crystal & symmetry & method & cell volume per atom [Å³ per atom] & experiment \\
\hline
Zr$_2$Nb$_2$In & I4/mmm & r2SCAN meta-GGA & 20.7 & - \\
TlNi$_3$ScHf$_3$Te$_8$ & Pm & r2SCAN meta-GGA & 31.6 & - \\
Zn$_2$HfMo$_4$N$_8$ & P2/m & r2SCAN meta-GGA & 10.4 & - \\
Au$_2$In$_2$Mo$_9$Se$_{11}$ & C2/c & HSE06 hybrid DFT & 21.6 & - \\
ordered Ge$_{0.125}$Si$_{0.875}$C & P$\bar{4}$m2 & r2SCAN meta-GGA & 10.5 & - \\
Sb2TeSe2 & R3m & r2SCAN+rVV10 & 29.1 & volume 28.79 Å³/atom (diffraction) \\
HgBe$_4$TeSe$_3$ & P3m1 & r2SCAN meta-GGA & 19.9 & - \\
Cs$_2$HgBr$_3$Cl & Pnma & r2SCAN+rVV10 & 38.4 & - \\
Ba$_3$Mn$_2$O$_8$ & R$\bar{3}$m & r2SCAN+U & 15.6 & volume 15.53 Å³/atom (295 K, diffraction) \\
K$_3$Mo$_2$O$_7$ & I4/mmm & r2SCAN+rVV10 & 13.4 & - \\
CdAu$_2$SnSe$_4$ & C2/c & r2SCAN meta-GGA & 27.1 & - \\
K2TlGaSn4 & Cc & r2SCAN meta-GGA & 31.2 & - \\